PET-OMAD-S (machine-learned potential) predicts that ordered CdS0.75Se0.25 (space group No. 8) (biaxially strained by -3% in the (001) plane) has a volume of 24.9 Å³ per atom.
GGA-PBEsol gives ordered Ge0.25Si0.75 (space group No. 8) (+0.75% [100] uniaxial strain) a hole mass (harmonic mean over directions) of 0.180 m_e, an energy relative to the unstrained cell of 0.559 meV/atom and a uniaxial stress, positive in tension of 1.140 GPa.
GGA-PBEsol predicts that CuS (space group P42/mmc) has a formation energy of -0.15 eV per atom. As measured, CuS (covellite, P63/mmc) has a formation enthalpy of -53.1 kJ/mol, or -0.275 eV/atom (298.15 K).
GGA-PBEsol predicts that TiNbCN (space group No. 8) has a formation energy of -1.22 eV per atom.
GFN1-xTB (tight binding) predicts that rutile-type ruthenium(IV) oxide (biaxially strained by -2.4% in the (001) plane) has a volume of 10.2 Å³ per atom. Experimentally, unstrained RuO2 (P42/mnm) has a volume of 10.45 Å³/atom (diffraction).
GGA-PBEsol gives InPS4 (space group No. 82) a lattice constant a of 5.639 Å, a lattice constant c of 8.964 Å, a density of 3.192 g/cm³, a mean distance to the nearest neighbour of 2.128 Å, a shortest distance from P to its first shell of neighbours of 2.056 Å and a longest distance from P to its first shell of neighbours of 2.056 Å. Experimentally, InPS4 (I-4) has a = 5.623, c = 9.058 Å (diffraction) and a density of 3.177 g/cm³ (tetragonal, calculated from X-ray cell).
PBE+D3(BJ) gives ReSeTe (space group No. 187) a density of states within about 0.2 eV of the Fermi level of 0.854 states/eV per atom, a spin polarisation near the Fermi level of 14.76 % and a largest spin moment on one atom of 0.418 μB.
GGA-PBEsol gives Fe5Pd2PtNi2 (space group No. 99) a formation energy of -0.04 eV per atom.
HSE predicts that MgZn2O3 (space group No. 119) (biaxially strained by +2.4% in the (001) plane) has a computed band gap of 3.10 eV. In the lab, MgZn2O3 (alloy, P63mc) shows a band gap of 3.99 eV (film, optical transmission).
GGA-PBEsol gives In2Ga3AlAs6 (space group No. 1) (biaxially strained by +1.2% in the (001) plane) (remark: doubtful: it relaxed to a cell whose proportions differ from the given one's by over 8%) an energy relative to the unstrained cell of 2.971 meV/atom and a mean in-plane stress, positive in tension of 1.667 GPa.
GGA-PBEsol predicts that sodium tetrathiotantalate (Na3TaS4) (space group No. 215) has a formation energy of -1.07 eV per atom.
GGA-PBEsol predicts that Al4PAs3 (space group Pmm2) (remark: doubtful) has a hole mass (harmonic mean over directions) of 0.259 m_e.
LDA predicts that sodium hydrogen sulfide (NaHS) (space group No. 11) (+5.4% [001]/[010] shear strain) has a computed smallest direct gap of 3.120 eV.
GGA-PBEsol gives auric oxide (Au2O3) (space group No. 43) (+2.4% [001] uniaxial strain) a hole mass (harmonic mean over directions) of 2.104 m_e, an energy relative to the unstrained cell of 0.779 meV/atom and a uniaxial stress, positive in tension of 1.035 GPa.
SevenNet-l3i5 (machine-learned potential) predicts that α-SnCN2H5I3 (space group No. 38) (+3% [010] uniaxial strain) has a volume of 22.2 Å³ per atom. In experiments on unstrained SnCN2H5I3 (Amm2), the volume is 21.13 Å³/atom (340 K, diffraction).
MACE-MPA-0 (machine-learned potential) predicts that Nb6ZnSn (space group No. 200) has a bulk modulus of 114 GPa.
MACE-MPA-0 (machine-learned potential) predicts that a sheet of BiSbTe3 (remark: without LO-TO splitting) has a highest zone-center phonon frequency of 174 cm⁻¹.
WC predicts that L21 FeCo2Si (biaxially strained by +1% in the (001) plane) has a net magnetic moment of 1.30 μB per atom. Experiment gives unstrained FeCo2Si (L2_1 Heusler, Fm-3m) a saturation moment per atom of 1.492 μB (5 K, SQUID magnetometry).
GGA-PBEsol gives ordered In0.5Al1.5O3 (space group No. 155) (biaxially strained by -2% in the (0001) plane) a volume of 9.3 Å³ per atom.
GGA-PBE predicts that Hf4NiBi2 (space group No. 140) has a lattice constant a of 11.16 Å and a lattice constant c of 5.081 Å.
GFN1-xTB (tight binding) gives ordered Si0.5Ge0.5 (space group No. 187) (biaxially strained by -0.5% in the (10-10) plane) (remark: without LO-TO splitting) a highest zone-center phonon frequency of 387 cm⁻¹. When Si0.5Ge0.5 (diamond-type random alloy, Fd-3m) is measured, the highest zone-centre phonon is 490 cm⁻¹ (film, 300 K, Raman scattering).
GGA-PBEsol predicts that La8Te (space group P-62m) (+4.5% biaxial strain in the (11-20) plane) has a strain normal to the (11-20) plane of -3.886 %.
GGA-PBEsol predicts that In2Sb2AlP5 (space group No. 8) (cell parameters taken from In2Ga2AlP5) has a density of states within about 0.2 eV of the Fermi level of 0.116 states/eV per atom.
GGA-PBEsol predicts that BaCaNb2O6 (space group P4/mmm) has a volume of 13.1 Å³ per atom.
MACE-MPA-0 (machine-learned potential) gives CoPtGeSi (space group No. 6) a lowest optical phonon at the zone centre (negative if imaginary) of 73.65 cm⁻¹.
PET-MAD-S 1.6 (machine-learned potential) gives In3Al2NSb4 (space group R3m) (remark: without LO-TO splitting) a highest zone-center phonon frequency of 535 cm⁻¹.
LDA gives MgGeSn2N4 (space group No. 82) a lattice constant a of 5.009 Å, a lattice constant c of 8.926 Å, a density of 5.789 g/cm³ and a mean distance to the nearest neighbour of 1.987 Å.
GGA-PBE predicts that InAlNSb (space group P3m1) (remark: doubtful) has a mean Fermi velocity of 3.863 10⁵ m/s.
MACE-MPA-0+D3(BJ) (machine-learned potential) gives magnesium germanium nitride (MgGeN2) (space group No. 156) an elastic constant C44 of 51.95 GPa.
AM05 gives PtNiCo3 (space group No. 156) (cell parameters taken from PtNiAl3) a net magnetic moment of 1.31 μB per atom.
GGA-PBE predicts that GaAlO3 (space group No. 167) has a volume of 9.6 Å³ per atom.
LDA gives RbGaCuN2 (space group No. 115) (cell parameters taken from RbScCuN2) a computed band gap of 0.00 eV.